## Ge1 N8 Pb1 Si4 in F4̄3m, #216
PET-MAD-S 1.6+D3(BJ) (machine-learned potential) results
isotropic shear modulus μ (Hill approximation): 156.8 GPa
Hill-averaged Young's modulus: 389.6 GPa
elastic constant C11: 372.7 GPa
elastic constant C12: 191.2 GPa
elastic constant C44: 226.2 GPa
ν (Hill average): 0.242

## Hf1 Nb1 Se8 Zr2 in Pmm2, #25
SevenNet-l3i5 (machine-learned potential) results
remark: without LO-TO splitting
highest phonon wavenumber at q = 0 (without LO–TO splitting): 235 cm⁻¹

## Cd1 Hg1 S1 Te1 in P2, #3, biaxial ε_∥ = +3%, (100) plane
GGA-PBE results
directionally averaged hole effective mass (harmonic mean): 0.818 m₀
energy relative to the unstrained structure: 8.379 meV per atom
⟨σ_∥⟩ (tension positive): 1.569 GPa

## Hf1 Ir4 Si4 Ti2 Zr1 in Pm, #6, +1.5% shear deformation between [100] and [010]
PET-MAD-S 1.6 (machine-learned potential) results
energy relative to the unstrained structure: 0.947 meV per atom
tangential stress: 1.387 GPa

## Ca3 Cl2 Cu2 O4 in I4/mmm, #139, uniaxial [001] strain of -1.2%
GGA-PBEsol results
calculated energy gap: 0.00 eV
experiment: unstrained Ca3 Cl2 Cu2 O4 (I4/mmm): band gap = 1.4 eV (single crystal, 77 K, scanning tunnelling spectroscopy)

## Hf1 O8 Ti1 Zr2 in I4̄2m, #121, biaxial ε_∥ = -3%, (110) plane
r²SCAN results
energy relative to the unstrained structure: 11.57 meV per atom
⟨σ_∥⟩ (tension positive): -6.684 GPa

## Ba2 Nb1 S6 Sb1 in P3̄m1, #164
PET-MAD-S 1.6 (machine-learned potential) results
elastic constant C11: 66.25 GPa
elastic constant C12: 24.49 GPa
elastic constant C13: 6.92 GPa
elastic constant C33: 49.83 GPa
elastic constant C44: -7.74 GPa

## CsPd2O3 in R-3m
revTPSS results
remark: doubtful: it includes the strain energy of another functional's geometry
E_f: -0.72 eV atom⁻¹

## BeGeP2 in I-42d, +3% uniaxial strain along [001]
GGA-PBEsol results
lowest Γ-point phonon frequency excluding acoustic modes (imaginary reported as negative): 133.1 cm⁻¹

## Al2 Bi1 O6 Sc1 in P3̄m1, #164
GW (G₀W₀@PBEsol) results
calculated direct band gap: 3.636 eV

## Ga3PAsSb in P3m1
LAK results
mean atomic volume: 25.1 Å³ per atom

## Ag1 Cd3 Co1 Cu3 in P4mm, #99
GGA-PBE results
remark: not the ground state
net magnetization: 0.17 μ_B/atom

## HfSiC2 in P-4m2
GGA-PBEsol results
lowest Γ-point phonon frequency excluding acoustic modes (imaginary reported as negative): 211.4 cm⁻¹

## I1 Sc1 Se2 Sn1 in I4̄m2, #119
DFT-LDA results
E_f: -0.91 eV atom⁻¹

## Hg1 Se1 Sn1 Te1 in R3m, #160
rev-vdW-DF2 results
mean atomic volume: 27.6 Å³ per atom

## Fe1 Mg2 Mn1 O6 in P4/mmm, #123
GGA-PBEsol results
average DOS within approximately ±0.2 eV of the Fermi level: 0.337 states/eV per atom
spin polarization near the Fermi level: 0.83 %
largest single-site spin moment (m_max): 2.605 μ_B

## Ag6 Mo1 in Fm3̄m, #225
GGA-PBEsol results
remark: doubtful
average DOS within approximately ±0.2 eV of the Fermi level: 0.507 states/eV per atom
largest single-site spin moment (m_max): 2.753 μ_B

## low quartz (silicon dioxide), uniaxial [11̄00] strain of +2%
rigid-ion Morse (force field) results
remark: without LO-TO splitting
highest phonon wavenumber at q = 0 (without LO–TO splitting): 1051 cm⁻¹
experiment: unstrained SiO2 (P3221): highest zone-centre phonon = 1157 cm⁻¹ (1.5 K, infrared reflectivity fit)

## Nb3 O8 Ta1 in Cmmm, #65
r²SCAN results
average DOS within approximately ±0.4 eV of the Fermi level: 0.328 states/eV per atom

## O8 Tl1 V1 W2 in Imma, #74
r²SCAN results
largest single-site spin moment (m_max): 1.780 μ_B

## O4 Pt1 Ru1 in Cmmm, #65
vdW-DF results
average DOS within approximately ±0.2 eV of the Fermi level: 0.680 states/eV per atom

## Hf3 N4 Ti1 in I4/mmm, #139, biaxial ε_∥ = -1.2%, (001) plane
GGA-PBE results
unit-cell edge length a: 4.428 Å
unit-cell parameter c: 8.993 Å
theoretical density: 12.04 g/cm^3
average distance from each atom to its closest neighbor: 2.214 Å
distance from nitrogen to the closest atom in its first coordination shell: 2.214 Å
distance from N to its farthest first-shell neighbor: 2.249 Å

## cubic niobium(IV) carbide
GGA-PBEsol results
remark: without LO-TO splitting
highest phonon wavenumber at q = 0 (without LO–TO splitting): 541 cm⁻¹
experiment: zone-centre TO phonon = 17 THz (zone-centre optical mode, TO and LO not distinguished)

## Br1 Mn2 P1 in R3m, #160
rev-vdW-DF2 results
E_f: -0.14 eV atom⁻¹

## Cd3 Hg2 Te7 Zn2 in R3m, #160, biaxial ε_∥ = +2.25%, (0001) plane
GGA-PBE results
unit-cell edge length a: 4.704 Å
unit-cell parameter c: 77.80 Å
theoretical density: 5.890 g/cm^3
average distance from each atom to its closest neighbor: 2.811 Å
distance from zinc to the closest atom in its first coordination shell: 2.675 Å
distance from Zn to its farthest first-shell neighbor: 2.816 Å

## Ag1 N1 Se3 in R3c, #161
SCAN results
remark: doubtful
average DOS within approximately ±0.2 eV of the Fermi level: 0.371 states/eV per atom

## BaPbSi2O6 in Amm2
GGA-PBEsol results
E_f: -2.45 eV atom⁻¹

## Co1 Cu1 Ti6 in P6̄m2, #187
GGA-PBE results
theoretical density: 5.521 g/cm^3
average distance from each atom to its closest neighbor: 2.686 Å
unit-cell edge length a: 5.514 Å
unit-cell parameter c: 4.679 Å
average of the 12 shortest interatomic distances from the Ti site: 2.799 Å

## Ge1 O4 Si1 in I4̄m2, #119
SevenNet-0 (machine-learned potential) results
mean atomic volume: 9.8 Å³ per atom

## MgZn2O3 in P3m1, +1.5% biaxial strain in the (0001) plane
GGA-PBE results
(0001) out-of-plane strain: -1.530 %

## indium(II) telluride-I, +4.5% shear deformation between [100] and [001]
GGA-PBE results
average distance from each atom to its closest neighbor: 3.036 Å
distance from indium to the closest atom in its first coordination shell: 2.858 Å
distance from In to its farthest first-shell neighbor: 3.724 Å

## monoclinic ZrO2 in P21/c, +2% uniaxial strain along [010]
rigid-ion Morse (force field) results
mean atomic volume: 11.8 Å³ per atom
experiment: unstrained ZrO2 (P21/c): volume = 11.70 Å³/atom (diffraction)